| Crystal | Space group | System | Theory | Result | lab value |
|---|---|---|---|---|---|
| Zr2Ti2CrN5 | I4/mmm | - | BLYP | mean density of states in a window of roughly ±0.2 eV centred on E_F 0.412 states/eV per atom; spin polarization around the Fermi energy -1.17 %; maximum atom-resolved spin moment 2.658 μB | - |
| Ba2Sr2Zn | - | (001)-oriented slab, about 13 Å thick (on the ordered crystal's own axes), with Ca for the outermost Sr | DFT (r2SCAN) | mean density of states in a window of roughly ±0.2 eV centred on E_F 1.344 states/eV per atom | - |
| Fe2Co3Pd3 | P3m1 | (11-20) surface, 4.0 Å film | HISS | mean density of states in a window of roughly ±0.2 eV centred on E_F 0.166 states/eV per atom; spin polarization around the Fermi energy 30.49 %; maximum atom-resolved spin moment 3.401 μB | - |
| tetragonal Mn3Fe3Ni4 | P4/mmm | (110) facet, 5.2 Å film | DFT (PBEsol) | mean density of states in a window of roughly ±0.2 eV centred on E_F 1.012 states/eV per atom; spin polarization around the Fermi energy -21.28 %; maximum atom-resolved spin moment 3.762 μB | - |
| Ge2C | I41/amd | (110) surface, 3.7 Å film | r2SCAN+rVV10 | mean density of states in a window of roughly ±0.2 eV centred on E_F 0.572 states/eV per atom | - |
| Ir8Ni3 | C2/m | (001) surface, 9.3 Å film | MS0 | mean density of states in a window of roughly ±0.2 eV centred on E_F 1.565 states/eV per atom | - |
| rhombohedral Ni | R-3m | - | hybrid DFT (HSE06) | mean density of states in a window of roughly ±0.2 eV centred on E_F 0.369 states/eV per atom; spin polarization around the Fermi energy -42.09 %; maximum atom-resolved spin moment 1.046 μB | Ni (Fm-3m): ordered moment = 0.62 μB (for Ni, neutron scattering) |
| BaPt2Zn2 | I4/mmm | (100) surface, 4.3 Å film | DFT (r2SCAN) | mean density of states in a window of roughly ±0.2 eV centred on E_F 0.399 states/eV per atom | - |